Computed values

LAK predicts that Pb2SO5 (C2/m) (remark: doubtful) has an orientationally averaged effective hole mass (harmonic average) of 1.910 m₀. DFT-PBEsol predicts that gold indium antimonide (Au4In7Sb) (Amm2, #38) (+1.5% uniaxial strain along [010]) has an atomic volume of 23.8 Å3/atom. PBE+U predicts that CaSrTi2O6 (Pmm2) (+2.25% uniaxial strain along [100]) has a strain energy Es of 4.046 meV atom⁻¹ and an applied uniaxial stress (σ > 0 for tension) of 4.702 GPa. SCAN gives yttrium indium nitride (YInN2) (P4/mmm, #123) a calculated Eg of 0.00 eV. PBE+D3(BJ) gives 3R-copper aluminum oxide a low-frequency dielectric constant of 9.6. Experiment gives it a static permittivity of 5.5 (single crystal, along c, polarized infrared reflectance). DFT-PBEsol gives La3FeAl2O9 (P4/mmm) (-1% biaxial strain in the (110) plane) a unit-cell parameter a of 3.766 Å, a c lattice constant of 11.27 Å, a volumetric mass density of 6.965 g/cc, a mean NN distance of 2.028 Å, a distance from aluminum to the closest atom in its first coordination shell of 1.859 Å and a distance from Al to its farthest first-shell neighbor of 1.883 Å. PET-MAD-S 1.6 (machine-learned potential) gives Cd3S2Se (P3m1, #156) an atomic volume of 26.5 Å3/atom. DFT (LDA) predicts that AlCu (P4/mmm) has a formation enthalpy of -0.17 eV per atom. Measurements on AlCu (C2/m) find a formation enthalpy of -9.8 kcal/mol (298 K). GLLB-SC predicts that C3GeO8 (C2, #5) (+3% biaxial strain in the (001) plane) has a CBM effective mass of 0.95 m₀. r²SCAN+rVV10 gives Ru2GeSi (P21) a calculated Eg of 0.22 eV. As measured, RuSi0.5Ge0.5 (alloy, P213) has a band gap of 0.2 eV (electrical transport). DFT-PBE predicts that sodium magnesium arsenide (NaMgAs) (P4/nmm, #129) (+1.5% uniaxial strain along [001]) has a unit-cell parameter a of 4.405 Å, a c lattice constant of 7.283 Å, a volumetric mass density of 2.873 g/cc, a mean NN distance of 2.819 Å, a distance from sodium to the closest atom in its first coordination shell of 3.038 Å and a distance from Na to its farthest first-shell neighbor of 3.675 Å. When unstrained NaMgAs (P4/nmm) is measured, a = 4.417, c = 7.13 Å (diffraction). GFN1-xTB (tight binding) gives W2Se3S (Cm) (-1.5% biaxial strain in the (100) plane) an orientationally averaged effective hole mass (harmonic average) of 0.802 m₀, a strain energy Es of 5.590 meV atom⁻¹ and a mean biaxial stress (tension positive) of -3.359 GPa. DFT (LDA) predicts that rutile tin dioxide (P42/mnm, #136) (remark: without LO-TO splitting) has a highest phonon wavenumber at q = 0 (without LO–TO splitting) of 749 cm⁻¹. In the lab, it shows a highest zone-centre phonon of 782 cm⁻¹ (rutile, single crystal, B2g). DFT-PBE gives intermetallic CoCuAl2 (R3m, #160) (+2% biaxial strain in the (10-10) plane) an atomic volume of 13.7 Å3/atom. PBE0 predicts that scandium nitride (P63/mmc, #194) has a calculated Eg of 1.75 eV. In experiments on ScN (Fm-3m), the band gap is 0.9 eV. MACE-MPA-0 (machine-learned potential) gives indium copper oxide (InCuO) (P4222, #93) a formation enthalpy of -0.52 eV per atom. PET-MAD-S 1.6 (machine-learned potential) predicts that InGa2AsSb2 (I-4m2) (remark: without LO-TO splitting) has a highest phonon wavenumber at q = 0 (without LO–TO splitting) of 237 cm⁻¹. DFT-PBE gives MoNbN2 (P4/mmm) (on the lattice of HfNbN2) an electronic density of states near the Fermi level (within about 0.2 eV) of 0.738 states/eV per atom, an avg. Fermi velocity vF of 4.819 10⁵ m/s and a maximum local spin moment of 0.000 Bohr magnetons. DFT-PBE predicts that C2Hf3N3Zr2 (R3m, #160) (-1.6% biaxial strain in the (0001) plane) has a lattice strain perpendicular to the (0001) planes of 1.044 %. MACE-MPA-0 (machine-learned potential) gives NbMoPt2 (Pmm2) an atomic volume of 15.8 Å3/atom. DFT-r2SCAN predicts that a sheet of CrFeBr6 has a magnetic moment of 0.25 μ_B/atom. rigid-ion Morse (force field) gives α-quartz silica (P3121, #152) (-0.75% biaxial strain in the (0001) plane) a strain energy Es of 0.424 meV atom⁻¹ and a mean biaxial stress (tension positive) of -0.719 GPa. DFT-PBE gives tantalum vanadium silicide (Ta2VSi6) (C222, #21) (-3% biaxial strain in the (001) plane) an atomic volume of 13.5 Å3/atom. DFT-PBE predicts that rubidium aluminate (Pna21, #33) (-3% biaxial strain in the (001) plane) has a unit-cell parameter a of 5.518 Å, a unit-cell parameter b of 7.721 Å, a c lattice constant of 5.838 Å, a volumetric mass density of 3.858 g/cc, a mean NN distance of 2.011 Å and a distance from rubidium to the closest atom in its first coordination shell of 2.764 Å. vdW-DF predicts that barium lead hafnium oxide (BaPbHf2O6) (P4/mmm, #123) (-1.6% biaxial strain in the (001) plane) (remark: doubtful) has an orientationally averaged effective hole mass (harmonic average) of 1.553 m₀. DFT (LDA) gives osbornite (titanium nitride) (+0.5% uniaxial strain along [111]) an electronic density of states near the Fermi level (within about 0.2 eV) of 0.423 states/eV per atom and an avg. Fermi velocity vF of 7.025 10⁵ m/s. DFT-PBEsol gives strontium disilicide (P6/mmm, #191) an avg. Fermi velocity vF of 6.218 10⁵ m/s. PET-MAD-S 1.6 (machine-learned potential) predicts that cubic potassium hexabromostannate (-1.5% biaxial strain in the (110) plane, other dimensions held) (remark: without LO-TO splitting) has a highest phonon wavenumber at q = 0 (without LO–TO splitting) of 221 cm⁻¹. DFT (LDA) predicts that Al2AsSb (P-4m2, #115) has a formation enthalpy of -0.32 eV per atom. DFT-r2SCAN gives indium aluminum nitride (InAlN2) (Pmc21, #26) (+2.4% biaxial strain in the (001) plane) an atomic volume of 13.2 Å3/atom. DFT-PBEsol gives La2MoN2O2 (P-6m2, #187) an electronic density of states near the Fermi level (within about 0.2 eV) of 0.290 states/eV per atom. DFT-PBE gives intermetallic WRh3 (P63/mmc, #194) (-1% biaxial strain in the (0001) plane) an atomic volume of 14.2 Å3/atom. In experiments on unstrained WRh3 (P63/mmc), the volume is 14.00 Å³/atom (diffraction).